Calculated properties

When the Ba3Nb2O8(01-15)/WSe2(0001) interface, coincidence cell 2 is calculated with r²SCAN+rVV10, the work of interfacial separation is 0.369 J m-2, the shortest interatomic distance across the interface is 3.00 Å and the interface dipole Δ is 0.0708 eV.
We ran r²SCAN+rVV10 on the Er(0001)/PbSe(100) interface (remark: this method failed a lab check: work of separation) and found that its work of interfacial separation is 2.21 J m-2.
When KNbF6 (potassium hexafluoroniobate) [P4_2/mcm] is calculated with DFT-r2SCAN, the atomic volume is 16.7 Å³ per atom. Experiment gives KNbF6 (P-4c2) a volume of 16.85 Å³/atom (diffraction).
When the Ni(001)/LaAlO3(11−20) interface is calculated with r²SCAN+rVV10, the interface spacing is 1.61 Å.
When Ta3In [Pm-3n] is calculated with r²SCAN+rVV10, the formation energy is 0.06 eV per atom.
We ran r²SCAN+rVV10 with HSE06 band edges on the SrIn2P2(0001)/CaO(100) heterointerface and found that its hole barrier from SrIn2P2 into CaO is 3.27 eV and its electron barrier from CaO into SrIn2P2 is -1.04 eV.
When the TaC(100)/Sc2Si2O7(010) interface is calculated with r²SCAN+rVV10, the shortest interatomic distance across the interface is 2.21 Å and the interface dipole Δ is 0.897 eV.
When the Ag(110)/Ca3WO6(001) interface, coincidence cell 4 is calculated with r²SCAN+rVV10, the shortest interatomic distance across the interface is 2.19 Å and the interface dipole Δ is 1.45 eV.
When P6/mmm VB2(10-11) on Pnma GeSe(100), fit 2 is calculated with r²SCAN+rVV10, the shortest interatomic distance across the interface is 1.99 Å and the interface dipole Δ is 0.649 eV.
We ran r²SCAN+rVV10 on the TiN(100)/In4Se3(010) interface (remark: this method failed a lab check: work of separation) and found that its work of interfacial separation is 0.448 J m-2.
When SrCaAl4 [F-43m] is calculated with DFT-r2SCAN, the shear modulus is 42 GPa and the tensile modulus is 100 GPa.
We ran r²SCAN+rVV10 on the Pd3Te2(010)/CdZnTe2(001) [zincblende (100)] interface (remark: this method failed a lab check: work of separation) and found that its work of interfacial separation is 0.821 J m-2.
When the Nb3Te4(10-10)/NdN(100) interface is calculated with r²SCAN+rVV10, the shortest interatomic distance across the interface is 1.94 Å and the interface dipole Δ is 1.03 eV.
When the LaSn3(111)/Tm(0001) interface is calculated with r²SCAN+rVV10, the work of interfacial separation is 2.44 J m-2, the shortest interatomic distance across the interface is 3.16 Å and the CPD is 0.201 eV.
When the Dy(10-10)/Si3Ge(110) [diamond structure (100)] interface is calculated with r²SCAN+rVV10, the shortest interatomic distance across the interface is 2.71 Å and the interface dipole Δ is -1.18 eV.
We ran r²SCAN+rVV10 on the BaCu2O2(100)/AlAs(110) interface and found that its work of interfacial separation is 0.915 J m-2, its shortest interatomic distance across the interface is 1.78 Å and its interface dipole Δ is -1.42 eV.
We ran a dielectric-dependent hybrid + spin-orbit coupling on SrGeO3/NaTaO3 on SrGeO3(001) (remark: this method failed a lab check: barrier for electrons) and found that its electron barrier from SrGeO3 into NaTaO3 is 1.51 eV.
We ran DFT-r2SCAN on LaYN2 [P4/mmm] and found that its driving force (−ΔE) for reaction with solid copper is 0.00 eV per Cu atom and its first-step copper uptake by weight of starting material is 0.0 %.
When MoN(10-10) on top of ZnGa2O4(100) is calculated with r²SCAN+rVV10 with HSE06 band edges (remark: this method failed a lab check: a barrier's change between two metals on one substrate), the n-type barrier height is -0.268 eV and the p-type barrier height is 4.69 eV.
We ran r²SCAN+rVV10 with HSE06 band edges on the LiCoO2(0001)/WSe2(0001) heterointerface and found that its hole barrier from LiCoO2 into WSe2 is -0.539 eV and its electron barrier from WSe2 into LiCoO2 is 2.30 eV.
When a WSe2/ZrNI van der Waals heterostructure is calculated with r²SCAN+rVV10, the Eb is 16.1 meV/Å^2, the interlayer separation is 3.70 Å and the interface dipole Δ is 0.0546 eV.
When Pt(111) on top of HgCdO2(100), coincidence cell 2 is calculated with r²SCAN+rVV10 with HSE06 band edges (remark: this method failed a lab check: a barrier's change between two metals on one substrate), the n-type barrier height is 0.314 eV and the p-type barrier height is 1.54 eV.
We ran r²SCAN with HSE06 band edges on the SiO2/Mo3La interface (remark: a learned potential made the glass; doubtful) and found that its p-type barrier height is 5.97 eV.
We ran r²SCAN+rVV10 on the YN(100)/ZnSe(100) interface and found that its work of interfacial separation is 1.12 J m-2, its shortest interatomic distance across the interface is 1.96 Å and its interface dipole Δ is -1.57 eV.